Simulation summary

NaAlSiO4 [Pc] by r2SCAN+rVV10 => formation energy -3.00 eV atom⁻¹ [experiment: NaAlSiO4 (nepheline, P63): formation enthalpy = -2110.3 kJ/mol, or -3.1245 eV/atom (single crystal)]
KSr3Mg4Rh2 [Pm] by r²SCAN => volume per atom 33.1 Å3/atom
YTeI [Pmmn] by r2SCAN+rVV10 => lowest zone-centre optical mode frequency 43 cm^-1, maximum zone-center phonon frequency with LO-TO splitting 211 cm^-1
YbNiH3 [Pm-3m] by r²SCAN => formation energy -0.55 eV atom⁻¹
LuMgZn3 [I-4m2] by GGA-PBE => net magnetization 0.00 μB/atom
NaBa2AgO4 [I4/mmm] by G0W0 with the Bethe-Salpeter equation (from r2SCAN) (remark: estimated for the indirect exciton, with the direct one at 1.95 eV) => calculated optical gap E_opt from G_0W_0 plus the Bethe-Salpeter equation 1.83 eV
Ba2PdH5 [I4mm] by r²SCAN => ρ 4.88 g cm⁻³, E_coh per atom 3.01 eV atom⁻¹, density of states at the Fermi energy 0.249 per eV per atom
CrB-type YGe by anisotropic Eliashberg theory in PBEsol => superconducting critical temperature Tc (anisotropic Migdal–Eliashberg) 0.0 K
post-perovskite CaSnO3 by r²SCAN => ε(0) 12.5 [experiment: CaSnO3 (perovskite, Pnma): static permittivity = 14 (ceramic, 293 K, at 1 MHz)]
SnTe [R-3m] by vdW-DF-cx => volume per atom 32.2 Å3/atom [experiment: SnTe (Fm-3m): volume = 31.55 Å³/atom (diffraction)]
BaSmNi2O6 [P4/mmm] by PBEsol, harmonic => PBEsol frequency of the lowest zone-center optical mode (imaginary given as negative) 23 cm^-1, highest Γ-point phonon frequency without LO-TO splitting (PBEsol) 536 cm^-1, lowest cell-doubling zone-boundary phonon frequency from PBEsol (imaginary frequencies given as negative) -151 cm^-1, most negative phonon frequency (PBEsol, 0 if no imaginary modes) -151 cm^-1, upper edge of the PBEsol phonon spectrum 626 cm^-1
LiSrFe4P4 [P4/mmm] by r²SCAN => net magnetization 0.00 μB/atom
Li2TiS3 [Fddd], gap: G0W0, wavelength: 589, thickness: 500 by r2SCAN+rVV10 with independent particles and G0W0's gap, at long wavelengths => zero-frequency IPA refractive index n(0) 2.93, static birefringence Δn (IPA) 0.161
Tl2MgCl2 [P-3m1] by r2SCAN+rVV10, from the Fermi surface => average plasma frequency ωp 5.06 eV
RaSn(BO3)2 [R-3] by r2SCAN+rVV10 => formation energy -2.63 eV atom⁻¹
NdNi2As2 [I4/mmm], no spin by r²SCAN (remark: 4f levels left out) => calculated band gap Eg 0.00 eV
Cd2P2Se6 [P-31m] by rev-vdW-DF2 => volume per atom 25.3 Å3/atom
LuHfC2 [R-3m] by r²SCAN => net magnetization 0.00 μB/atom
LiCuZn [Imma] by GGA-PBEsol => formation energy -0.13 eV atom⁻¹
La2IrIn8 [P4/mmm] by isotropic Eliashberg theory in PBEsol => isotropic Eliashberg Tc 0.0 K
KBa4Nb3S12 [P-1] by r2SCAN with spin-orbit coupling => VB-edge spin splitting Δv from r2SCAN 0.000 meV, Rashba spin-orbit coupling strength at the top of the valence band in r2SCAN 0.00 eV Å, r²SCAN spin-splitting energy ΔE at the CBM 0.000 meV, r²SCAN conduction-band-edge Rashba constant 0.00 eV Å, ΔE_valley (VBM, r2SCAN) 0.000 meV
Y4HgTe3 [Pm-3m] by r2SCAN+rVV10 => ρ 6.79 g cm⁻³, energy above the convex hull of competing phases 33 meV atom⁻¹, E_coh per atom 4.52 eV atom⁻¹, density of states at the Fermi energy 0.53 per eV per atom
Ba5Au2O8 [I4/mmm] by r²SCAN => ρ 7.63 g cm⁻³, energy above the convex hull of competing phases -20 meV atom⁻¹, E_coh per atom 4.77 eV atom⁻¹
ScZrSi2 [Amm2] by PBEsol with the coupling to phonons => Sommerfeld constant γ 4.38 mJ/(mol K²)
antiperovskite La3AlN [Pm-3m] by r²SCAN => phonon-limited resistivity at 300 K along the most conductive direction (r2SCAN) 40.89 uOhm cm
Nb2AlB2 [P4/mbm] by r²SCAN => ρ 6.53 g cm⁻³, E_coh per atom 6.33 eV atom⁻¹, density of states at the Fermi energy 0.674 per eV per atom
KCd(NO2)3 [R3] by GW (G0W0 from r2SCAN) => calculated band gap Eg 5.64 eV
SrTiSi2O7·3H2O [P1] by r²SCAN => calculated smallest direct gap 4.21 eV
CsCdAuSe2 [Cmme] by r2SCAN, of the electrons alone, at long wavelengths => birefringence 0.237, refractive index n 2.309
BiCdO2Cl [P2_1/m] by r2SCAN+D4, averaged at 300 K => average effective mass of holes 2.96 m_e
RaPdPb [P2_13] by r2SCAN+rVV10 => ρ 9.13 g cm⁻³, energy above the convex hull of competing phases 26 meV atom⁻¹, E_coh per atom 3.68 eV atom⁻¹, density of states at the Fermi energy 0.21 per eV per atom
LiLu2CuSe4 [P2_1/m] by r2SCAN+D4, averaged at 300 K => average effective mass of holes 0.91 m_e